Benchmark for A-site-ordered perovskite NdCu3Ru4O12

Volume: calculated: r2SCAN 10.36 Å³/atom; r2SCAN+U 10.47 Å³/atom | lab: 10.36 Å³/atom (diffraction)